Simulation summary

Measurements on TiRu2Ge (Fm-3m) find a = 6.034 Å (polycrystal, 300 K, powder X-ray diffraction). Calculations on full-Heusler TiRu<sub>2</sub>Ge with DFT (r2SCAN) yield an a of 6.039 Å, a theoretical density of 9.730 g/cm^3, an average nearest-neighbor distance ⟨d<sub>NN</sub>⟩ of 2.615 Å, a d<sub>min</sub>(Ti–first shell) of 2.615 Å and a distance from titanium to the furthest atom in its first coordination sphere of 2.615 Å.
Calculations on MgCd2ZnO4 in Amm2 with DFT (r2SCAN) yield an a of 3.365 Å, a lattice constant b of 6.718 Å, a lattice parameter c of 9.821 Å, a theoretical density of 5.662 g/cm^3 and an average nearest-neighbor distance ⟨d<sub>NN</sub>⟩ of 2.033 Å.
With DFT (r2SCAN), we obtain for TiRuPtCu in Pmmm, #47 an a of 3.498 Å, a lattice constant b of 3.876 Å, a lattice parameter c of 4.065 Å, a theoretical density of 12.28 g/cm^3 and an average nearest-neighbor distance ⟨d<sub>NN</sub>⟩ of 2.611 Å.
Calculations on HgP<sub>2</sub> in Pna2<sub>1</sub>, #33 with DFT (r2SCAN) yield an a of 9.870 Å, a lattice constant b of 5.444 Å, a lattice parameter c of 5.152 Å, a theoretical density of 6.299 g/cm^3 and an average nearest-neighbor distance ⟨d<sub>NN</sub>⟩ of 2.287 Å.
Calculations on InAl<sub>3</sub>P<sub>2</sub>Sb<sub>2</sub> in R3m, #160 with DFT (r2SCAN) yield an a of 4.198 Å, a lattice parameter c of 41.06 Å, a theoretical density of 3.984 g/cm^3 and an average nearest-neighbor distance ⟨d<sub>NN</sub>⟩ of 2.484 Å.
Calculations on Ba<sub>2</sub>LaZrO<sub>6</sub> in C2/m, #12 (ε_[010] = -2.4%, uniaxial) with DFT (r2SCAN) yield an a of 10.72 Å, a lattice constant b of 6.018 Å, a lattice parameter c of 6.291 Å, a theoretical density of 5.988 g/cm^3, an average nearest-neighbor distance ⟨d<sub>NN</sub>⟩ of 2.242 Å and a d<sub>min</sub>(Zr–first shell) of 2.090 Å.
Calculations on TiIrCoAl in F-43m (at 8 GPa) with DFT (r2SCAN) yield an a of 5.921 Å, a theoretical density of 10.43 g/cm^3, an average nearest-neighbor distance ⟨d<sub>NN</sub>⟩ of 2.564 Å, a d<sub>min</sub>(Ti–first shell) of 2.564 Å, a distance from titanium to the furthest atom in its first coordination sphere of 2.564 Å and a volumetric change of -3.498 %.
With DFT (r2SCAN), we obtain for Sc<sub>6</sub>Bi<sub>2</sub>SbS<sub>3</sub> in C2/m, #12 (ε_[010] = +1.6%, uniaxial) an a of 6.732 Å, a lattice constant b of 11.88 Å, a lattice parameter c of 6.955 Å, a theoretical density of 5.724 g/cm^3, an average nearest-neighbor distance ⟨d<sub>NN</sub>⟩ of 2.720 Å and a d<sub>min</sub>(Sb–first shell) of 2.909 Å.
As measured, unstrained SrCuSeF (P4/nmm) has a = 4.063, c = 8.842 Å (diffraction). With hybrid DFT (HSE06), we obtain for SrCuSeF in P4/nmm, #129 (ε_[110] = +1%, uniaxial) an a of 4.083 Å, a lattice parameter c of 8.866 Å, a theoretical density of 5.599 g/cm^3, an average nearest-neighbor distance ⟨d<sub>NN</sub>⟩ of 2.508 Å, a d<sub>min</sub>(F–first shell) of 2.483 Å and a distance from fluorine to the furthest atom in its first coordination sphere of 2.483 Å.
As measured, SrCuO2 (P4/mmm) has a = 3.926, c = 3.432 Å (powder). As measured, SrCuO2 (Cmcm) has a density of 5.32 g/cm³ (single crystal, X-ray density). Calculations on infinite-layer SrCuO2 in P4/mmm with DFT (r2SCAN) yield an a of 3.905 Å, a lattice parameter c of 3.450 Å, a theoretical density of 5.780 g/cm^3, an average nearest-neighbor distance ⟨d<sub>NN</sub>⟩ of 2.116 Å, a d<sub>min</sub>(Cu–first shell) of 1.953 Å and a distance from copper to the furthest atom in its first coordination sphere of 1.953 Å.
Calculations on GaTaO<sub>4</sub> (gallium tantalate) in Cmmm, #65 (ε_[010] = +2%, uniaxial) with hybrid DFT (HSE06) yield an a of 6.471 Å, a lattice constant b of 6.828 Å, a lattice parameter c of 3.007 Å, a theoretical density of 7.866 g/cm^3, an average nearest-neighbor distance ⟨d<sub>NN</sub>⟩ of 1.972 Å and a d<sub>min</sub>(O–first shell) of 1.962 Å.
With DFT (PBEsol), we obtain for LiTlO2 in P3m1 an a of 3.346 Å, a lattice parameter c of 5.312 Å, a theoretical density of 7.845 g/cm^3 and an average nearest-neighbor distance ⟨d<sub>NN</sub>⟩ of 2.033 Å.
With hybrid DFT (HSE06), we obtain for AuBiOTe in Cmme (at 4.5 GPa) an a of 5.658 Å, a lattice constant b of 5.706 Å, a lattice parameter c of 10.20 Å, a theoretical density of 11.08 g/cm^3, an average nearest-neighbor distance ⟨d<sub>NN</sub>⟩ of 2.492 Å and a d<sub>min</sub>(O–first shell) of 2.341 Å.
Calculations on VWIr<sub>2</sub> in Cmmm, #65 with DFT (r2SCAN) yield an a of 5.491 Å, a lattice constant b of 7.594 Å, a lattice parameter c of 2.748 Å, a theoretical density of 17.94 g/cm^3 and an average nearest-neighbor distance ⟨d<sub>NN</sub>⟩ of 2.716 Å.
With DFT (r2SCAN), we obtain for InAlSb<sub>2</sub> in R3m, #160 an a of 4.498 Å, a lattice parameter c of 44.16 Å, a theoretical density of 4.960 g/cm^3 and an average nearest-neighbor distance ⟨d<sub>NN</sub>⟩ of 2.725 Å.
Calculations on MgCu2SiSSe3 in Cm with DFT (r2SCAN) yield an a of 7.922 Å, a lattice constant b of 7.937 Å, a lattice parameter c of 6.629 Å, a theoretical density of 4.426 g/cm^3, an average nearest-neighbor distance ⟨d<sub>NN</sub>⟩ of 2.279 Å and a conventional unit cell angle β of 126.2 °.